HSE06 hybrid DFT predicts that Cl substituting for O in rock-salt BaO (space group Fm-3m) (1 in 16) (remark: doubtful) has a net spin moment of the cell of 0.249 μB and a largest spin moment on one atom of 0.004 μB.
rev-vdW-DF2 gives a nanosheet of 1T-HfS2 (space group P-3m1) (2-layer) an electron affinity of 5.4 eV.
HSEsol predicts that Al1 As1 In2 P2 (space group P3m1) has a calculated smallest direct gap of 1.189 eV.
LAK predicts that the (010) monoclinic HfO2 surface (t_film = 10.3 Å) has a calculated smallest direct gap of 2.022 eV. When bulk HfO2 (monoclinic, P21/c) is measured, the smallest direct gap is 5.61 eV (powder, 300 K, diffuse reflectance).
HSE06@PBE gives the (110) zincblende GaAs surface (space group F-43m) (t_film = 6.0 Å) a calculated band gap of 0.8 eV. When bulk GaAs (sphalerite, F-43m) is measured, the band gap is 1.43 eV (at Γ).
DFT (PBEsol) gives Hf1 O8 Ti1 V2 (space group Cm) a volume of 12 Å³/atom.
PET-OMat-S (machine-learned potential) gives a neutral bismuth-on-palladium antisite defect in Bi1 Hf1 Pd1 (space group I4mm) (27-atom cell, μi = μi(pure element)) a defect formation energy of 2.0 eV.
DFT (PBE) gives Zn (space group Fm-3m) a volume of 15 Å³/atom. Experiment gives Zn (P63/mmc) a volume of 15.21 Å³/atom (diffraction).